Computed values

Q: What does HSE06 give for CaSn2O5 in Cmcm?
A: The calculated VBM–CBM gap is 3.29 eV.

Q: What does HSE06 give for ordered Mg0.25Hg0.75S in I-42m?
A: The calculated VBM–CBM gap is 1.37 eV.

Q: What does HSE06 give for ordered CdSe0.5S0.5 in Pna2_1?
A: The calculated VBM–CBM gap is 1.89 eV.

Q: What does r²SCAN+rVV10 give for NaGeNbO5 in Cc?
A: The calculated VBM–CBM gap is 3.65 eV.

Q: What does HSEsol give for ThMgAsN in P4/nmm?
A: The calculated VBM–CBM gap is 1.54 eV.

Task: estimate the r²SCAN+rVV10 result for TlGeTe2 in P-421m.
Answer: calculated VBM–CBM gap 0.33 eV

Q: What does r²SCAN+rVV10 give for nitrogen(III) fluoride in Fd-3?
A: The calculated VBM–CBM gap is 7.67 eV.

Task: estimate the HSE06 result for TlPbTa3TeO10F2 in P2_12_12_1.
Answer: calculated VBM–CBM gap 4.73 eV

Q: What does r2SCAN give for Ge in P41212?
A: The calculated VBM–CBM gap is 1.50 eV.

Q: What does r2SCAN give for CrB3 in R-3m?
A: The calculated VBM–CBM gap is 0.00 eV.

Task: estimate the HSEsol result for LiCaBr3Cl2 in P2_1.
Answer: calculated VBM–CBM gap 2.77 eV

Task: estimate the HSE06 result for Mg2PN3 in Cmc21.
Answer: calculated VBM–CBM gap 5.06 eV
As measured, it has a band gap of 5.0 eV (powder, diffuse reflectance).

Task: estimate the HSE06 result for beta-BaCu2S2.
Answer: calculated VBM–CBM gap 1.45 eV
In experiments on BaCu2S2 (α, Pnma), the band gap is 2.3 eV.

Q: What does DD-r²SCANH with spin-orbit coupling give for Tl2GeS4 in P2_1/c?
A: The calculated VBM–CBM gap is 2.82 eV.

Task: estimate the HSE06 result for Cd2Si3Se7S in Cm.
Answer: calculated VBM–CBM gap 2.88 eV

Q: What does r2SCAN give for Be2PtO3 in P42/mmc?
A: The calculated VBM–CBM gap is 0.27 eV.